MACE-MPA-0 (machine-learned potential) predicts that Zn3Co2Hf3 (No. 189) has a volume of 16.3 Å³ per atom.

MACE-MPA-0 (machine-learned potential) predicts that SnGe2S3 (No. 11) (remark: doubtful: it relaxed to a cell whose proportions differ from the given one's by over 8%) has a volume of 24.1 Å³ per atom.

PBEsol gives La6GaSn2 (P-62m) a volume of 30.6 Å³ per atom.

Experimentally, PNF2 (Cmc21) has a volume of 14.20 Å³/atom (diffraction). PET-MAD-S 1.6+D3(BJ) (machine-learned potential) gives PNF2 (Cmc21) a volume of 13.1 Å³ per atom.

MACE-MPA-0 (machine-learned potential) predicts that Sn8Pt5Pd (No. 10) has a volume of 21.9 Å³ per atom.

MACE-MPA-0 (machine-learned potential) predicts that ordered In0.25Ga0.25Al0.5P (No. 121) has a volume of 22.2 Å³ per atom.

HSE06+D3 gives ZrSe2Cl2 (No. 12) a volume of 25.6 Å³ per atom.

PBEsol predicts that ordered Ga0.8Al0.2As (No. 82) has a volume of 23.0 Å³ per atom.

Experiment gives MgSO4 (Pnma) a volume of 11.39 Å³/atom (300 K, diffraction). PBEsol predicts that MgSO4 (F-43m) has a volume of 19.8 Å³ per atom.

Measurements on AlLaO3 (Pm-3m) find a volume of 11.11 Å³/atom (diffraction). HSE06 gives AlLaO3 (No. 74) a volume of 10.8 Å³ per atom.

SevenNet-0 (machine-learned potential) predicts that MnYLaKO5 (No. 44) has a volume of 14.8 Å³ per atom.

r2SCAN+SOC predicts that ordered Zr0.5Ti0.5Pd3 (No. 194) has a volume of 15.4 Å³ per atom.